DFT results

We ran DFT-PBEsol on an atomically thin sheet of WTiTe$_3$Se and found that its mean NN distance is 2.616 Å, its height difference Δz between the highest and lowest atoms is 3.734 Å, its cell parameter a is 3.444 Å, its unit-cell parameter b is 6.160 Å, its average distance from Te to its 3 nearest neighbors is 2.756 Å and its average distance from Se to its 3 nearest neighbors is 2.508 Å.

When the (001) surface plane of CaGe in Cmcm (15.7 Å film) is calculated with DFT (LDA), the calculated E$_{gap}$ is 0.00 eV.

When MgCd4Se3Te2 in R3m is calculated with WC (remark: doubtful: it includes the strain energy of another functional's geometry), the formation energy per atom is -0.59 eV atom⁻¹.

We ran PBE+D3(BJ) on a neutral Al vacancy (site 3 of 3) in Zn2InAl3O8 in P1 (28-atom cell) and found that its net spin magnetisation per cell is 3 Bohr magnetons and its highest spin moment of any atom is 0.530 Bohr magnetons.

When Mg$_3$AlBS$_6$ in Pmn2$_1$ is calculated with PBE+D3(BJ) (remark: doubtful: it includes the strain energy of another functional's geometry), the ΔH$_{mix}$ relative to Mg$_3$B$_2$S$_6$ (Pnnm) and Mg$_3$Al$_2$S$_6$ (Pnnm) is 6.485 meV per atom.

We ran DFT-r2SCAN on antimony incorporated on the tin sublattice in Si$_4$Sn$_3$Ge in P-43m (16.7% Sb) and found that its electronic density of states near the Fermi level (within about 0.4 eV) is 0.244 states/eV per atom.

We ran DFT-PBEsol on a film with its surfaces parallel to the (10-10) planes of GaN (about 14 Å thick, with B for the outermost Ga) and found that its mean NN distance is 1.811 Å, its height difference Δz between the highest and lowest atoms is 11.22 Å and its nearest-neighbour separation between a substitutional atom and the host film is 1.387 Å.

When a neutral H interstitial in Ca3GeO in Imma (30-atom cell, from the pure elements) is calculated with r2SCAN+D3(BJ)-ATM (remark: doubtful: it includes the strain energy of another functional's geometry), the E$_{form}$ is 0.64 eV.

Measurements on AlAs (F-43m) find an ionisation energy of 6 eV. We ran PBEsol+D3(BJ) on the (110) surface plane of cubic AlAs (16.2 Å film) and found that its E$_{vac}$ − E$_{VBM}$ is 5.26 eV.

We ran DFT-PBEsol on the (110) surface plane of TaAs$_2$ in C2/m (9.5 Å film) and found that its vacuum work function is 5.10 eV.

Measurements on In0.8Ga0.2As (alloy, zinc blende, F-43m) find a band gap of 0.55 eV (film, 77 K, photoluminescence). When the (010) surface plane of In$_4$GaAs$_5$ in Imm2 (10.8 Å film) is calculated with DFT-HSE06, the calculated E$_g$ (direct) is 1.177 eV.

When fluorine incorporated on the oxygen sublattice (next to 2 Ti) in Ba$_3$TaTi$_2$O$_9$ in P-3m1 (1 in 18) is calculated with DFT-PBE, the substitutional energy is -0.06 eV.

When the (010) surface plane of CrFeTe$_2$ in Imm2 (5.7 Å film) is calculated with DFT-PBE, the specific surface energy is 0.68 J/m^2.

When a neutral tellurium-on-tungsten antisite (next to 2 Mo and 6 Te) in W$_2$Mo$_2$SeTe$_7$ in Pm (24-atom cell, from the pure elements) is calculated with PET-OMat-S (machine-learned potential) (remark: doubtful: it includes the strain energy of another functional's geometry), the E$_{form}$ is 2.45 eV.

When the (0001) surface plane of InGaO$_3$ in R-3 (18.8 Å film) is calculated with MACE-MPA-0 (machine-learned potential), the specific surface energy is 1.20 J/m^2.

When SiO2 (P3221) is measured, the optical gap is 9.65 eV (low-loss EELS onset). We ran HSE06@PBE on alpha-quartz SiO$_2$ in P3$_2$21 and found that its calculated E$_{gap}$ is 7.67 eV.